First-principles data

Crystal  Space group  Case  Functional  Remark  Result  experiment
cesium technetium fluoride Cs2TcF6  P-3m1  -  r2SCAN  -  ρ 4.749 g/cc; average distance from each atom to its closest neighbor 2.207 Å; a 6.241 Å; cell parameter along the c axis 4.952 Å; mean bond length between the Cs site and its 12 nearest neighbours 3.161 Å  a = 6.24, c = 4.98 Å (200 K, diffraction)
platinum silicide PtSi  P6_3/mmc  -  LDA  -  electronic density of states near the Fermi level (within about 0.2 eV) 0.344 states/eV per atom; mean Fermi velocity ⟨v_F⟩ 8.935 10⁵ m/s  -
potassium niobium selenide KNbSe2  P6_3/mmc  -  MACE-MPA-0 (machine-learned potential)  -  formation energy -1.0 eV/atom  -
Ba4AgAuO6  Cmcm  at 20 GPa  r2SCAN  -  atomic volume 15 Å3/atom  -
lanthanum aluminum oxide La2AlO2  I4/mmm  fixed La2InO2 cell  r2SCAN  -  average distance from each atom to its closest neighbor 2.657 Å; mean bond length between the Al site and its 20 nearest neighbours 4.034 Å  -
Sr2Cr2O5  Pmmm  spins ferromagnetic  PBEsol  doubtful  electronic density of states near the Fermi level (within about 0.2 eV) 0.619 states/eV per atom; spin polarisation of the electronic states near the Fermi level 87.02 %; largest on-site spin moment 1.808 μ_B  -
C4H4TlI3N2  P-1  +1.5% strain applied along the [010] axis  HSE06+D3(BJ)  -  computed minimum vertical band gap 2.990 eV  -
nickel bismuth fluoride NiBiF5  C2/c  90° spin-spiral state  HSE06  -  magnetic moment 0.0 μB per atom  -
rubidium silver hafnium selenide Rb2Ag2HfSe4  C222  -  HSE06  -  computed band-gap energy 2.5 eV  -
Nb-Ni-Pd compound NbNi5Pd3  Imm2  -  PBEsol+DMFT  -  largest paramagnetic-state d-shell local moment at long times 0.337 μ_B; maximum short-time (τ = 0) d-shell moment 1.747 μ_B; mass enhancement factor 1.988  -
strontium indium selenide Sr2In2Se5  Ima2  -  PBEsol  -  formation energy -1.1 eV/atom  -
tungsten tin sulfide WSn2S6  C2/m  uniaxial ε_[010] = +2%, ε_⊥ = 0  rev-vdW-DF2  -  computed band-gap energy 0.0 eV  -
cadmium mercury zinc sulfide Cd2HgZnS4  Pm  -  LDA  -  computed minimum vertical band gap 0.486 eV  -
Sc-Co compound Sc5Co  C2/m  -  PBEsol  -  electronic density of states near the Fermi level (within about 0.2 eV) 1.311 states/eV per atom  -
nickel vanadium germanide Ni4V2Ge5  Ibam  +2% strain applied along the [100] axis  r2SCAN+rVV10  -  electronic density of states near the Fermi level (within about 0.4 eV) 0.642 states/eV per atom  -
beryllium mercury sulfide BeHg3S4  R3m  -  HSE06  -  computed minimum vertical band gap 1.008 eV  -